Compound  Symmetry  Case  observed  Method  Remark  Result
FeAlF5  Immm  -  -  AM05+U  -  net magnetization 0.57 μB/atom
perite (PbBiO2Cl)  -  -  -  PBEsol  without LO-TO splitting  highest optical phonon frequency at Γ 526 cm-1
Al4 In1 P3 Sb2  Cm, monoclinic  -  -  PBEsol  -  electron effective mass m* 0.35 m_0
Ba2 H7 Re1  Cm, monoclinic  -  -  HSE06  -  calculated electronic band gap 2.45 eV
ZrSi4C5  P3m1  -  -  r2SCAN  -  min. optical phonon freq. at Γ (imag. as negative) 29.91 cm-1
Ag2 Mg1 S4 Si1  Pmn21, orthorhombic  -  -  HLE16  -  electron effective mass m* 0.40 m_0
N3 Ta2 W1  Cm, monoclinic  -  -  HSE06  -  average volume per atom 10.4 A^3/atom
Be1 Mn1 O4 Zn2  I-42m, tetragonal  -  -  PBEsol  -  average volume per atom 10.5 A^3/atom
Ca1 Mn1 Sn1  P4/nmm, tetragonal  -  volume = 25.13 Å³/atom (diffraction)  r2SCAN  -  average volume per atom 25.1 A^3/atom
K1 Li1 Mg1 Te2  P3m1, trigonal  -  -  LDA+U  -  bulk modulus B 26 GPa
Al1 Cu2 In1 Se4  I-4, tetragonal  -  -  PBEsol  -  formation energy from the elements -0.50 eV atom⁻¹
Hf4 Sc1  I4/m, tetragonal  -  -  PBEsol  -  Debye temperature from elastic constants 230.3 K
Ag1 Se2 Y1  C2/m, monoclinic  biaxially strained by -0.5% in the (010) plane  -  r2SCAN  -  min. optical phonon freq. at Γ (imag. as negative) 47.72 cm-1; average high-frequency dielectric constant 7.000; directionally averaged long-wavelength refractive index 2.646
Ag2 Cs1 Na1 Se2  P-3m1, trigonal  -  -  r2SCAN  -  electron effective mass m* 0.10 m_0
Ba2 O4 V1  I4/mmm, tetragonal  under biaxial strain of +3% in the (100) plane, other dimensions fixed  -  HSE06  -  net magnetization 0.14 μB/atom
anti-NiAs-type NbN  -  biaxially strained by -0.5% in the (11-20) plane  -  r2SCAN  -  min. optical phonon freq. at Γ (imag. as negative) 175.4 cm-1
TaZnAl2  I-4m2  -  -  WC  without LO-TO splitting  highest optical phonon frequency at Γ 369 cm-1
rock salt CdSe  -  biaxially strained by +2.4% in the (110) plane  -  PET-MAD-S 1.6 (machine-learned potential)  -  ΔE vs. the undeformed cell 8.382 meV/atom; average of the two in-plane principal stresses (tension taken as positive) 2.472 GPa
As3 Ga1 In3 Sb1  Amm2, orthorhombic  -  -  PBEsol  -  min. optical phonon freq. at Γ (imag. as negative) 39.83 cm-1
Ga1 Ge2 Mg1 Y1  P3m1, trigonal  -  -  PBEsol  -  min. optical phonon freq. at Γ (imag. as negative) 95.29 cm-1; e-ph resistivity at 300 K (I ∥ ab) 39.36 uOhm cm; c-axis ρ_e-ph at 300 K 48.91 uOhm cm; electron-phonon mass enhancement parameter λ 0.219; electronic mean free path at T = 300 K 12.83 nm
Cd5 S3 Te2  I-4m2, tetragonal  -  -  LDA  -  formation energy from the elements -0.50 eV atom⁻¹
Ba2AgAsO6  I4/m  -  -  HSE06  -  average volume per atom 13.5 A^3/atom
Cd1 Mg1 Te4 Zn2  P-4m2, tetragonal  -  -  r2SCAN  -  hole effective mass m_h* harmonically averaged over directions 0.294 m_0
Pb5SSe2Te2  R3m  -  -  PET-MAD-S 1.6 (machine-learned potential)  -  min. optical phonon freq. at Γ (imag. as negative) 25.20 cm-1
Ag1 Ga3 In2 S4 Se4  P2, monoclinic  -  -  PBEsol+D3  doubtful: it includes the strain energy of another functional's geometry  formation energy from the elements -0.55 eV atom⁻¹
As1 In5 P3 Sb1  Cm, monoclinic  -  -  GW (G₀W₀@HSE06)  -  calculated smallest valence-to-conduction band gap at the same k-point 0.782 eV
tetragonal SrTiO3  I4/mcm, tetragonal  +3.6% shear, axes [110] and [001]  unstrained SrTiO3 (cubic perovskite, Pm-3m): highest zone-centre phonon = 546.1 cm⁻¹ (single crystal, 300 K, FTIR reflectivity)  LDA  without LO-TO splitting  highest optical phonon frequency at Γ 849 cm-1
Al1 Cr6 Ge1  Pm-3, cubic  -  -  PBEsol  -  formation energy from the elements -0.13 eV atom⁻¹
Ge3 Pb4 Si1  P3m1, trigonal  biaxially strained by -2.25% in the (10-10) plane  -  SevenNet-0 (machine-learned potential)  without LO-TO splitting  highest optical phonon frequency at Γ 290 cm-1
Ag3 In1 Sc2 Se6  C2/m, monoclinic  -  -  PET-OMat-S (machine-learned potential)  -  polycrystalline shear wave velocity 1.554 km/s; Debye temperature from elastic constants 172.5 K
Cu8 Pd1 Pt1  P4/m, tetragonal  -  -  MACE-MPA-0 (machine-learned potential)  -  elastic constant C44 77.66 GPa; Poisson's ratio ν_H in the Hill approximation 0.350; longitudinal acoustic velocity (polycrystalline average) 4.486 km/s; polycrystalline shear wave velocity 2.154 km/s; Debye temperature from elastic constants 308.4 K
Ag2 Au2 Se4 Th1  C2/m, monoclinic  -  -  PBEsol  -  average DOS within approximately ±0.2 eV of the Fermi level 0.093 states/eV per atom; arithmetic mean of the Voigt and Reuss shear moduli 11.16 GPa; E_VRH 31.62 GPa; Poisson's ratio ν_H in the Hill approximation 0.417; longitudinal acoustic velocity (polycrystalline average) 2.819 km/s; polycrystalline shear wave velocity 1.063 km/s